First-principles data

compound, symmetry, system, experiment, theory, calculated band gap [eV]
zinc-blende CdTe, -, -, band gap = 1.5 eV (bulk), PBE0, 1.74
sphalerite (ZnS), -, -1% biaxial strain in the (001) plane, "unstrained ZnS (β, F-43m): band gap = 3.66 eV", DFT (PBEsol), 2.09
GaAl3N4, P-43m, -1.6% biaxial strain in the (001) plane, "GaAl3N4 (alloy, P63mc): band gap = 5.2 eV (film, doped, 295 K, photoluminescence)", HSE06@PBE, 4.60
ordered HfTa0.5Nb0.5C2, P4/mmm, -, -, DFT (PBE), 0.00
Cr2MoN3, P-62c, -, -, DFT (PBEsol), 0.00
cubic PbTiO3, Pm-3m, -, -, DFT (PBEsol), 1.57
InGaSe3, C2/m, -, -, HSE06@PBE, 1.66
SrGeF2I2, R-3m, -, -, DFT-LDA, 1.97
Mg2Pt3O8, P6_3mc, -, -, HSE06 hybrid DFT, 2.92
3C-SiC, F-43m, "+3% biaxial strain in the (111) plane, other dimensions held", "unstrained SiC (β (cubic, 3C), F-43m): band gap = 2.3 eV", DFT (PBEsol), 1.14
rhombohedral Sb, R-3m, -, Sb (amorphous): band gap = 0.1 eV, WC, 0.00
In3Ga2AlN6, P3m1, +1.5% shear strain between [11-20] and [1-100], -, PBE0@PBE, 2.09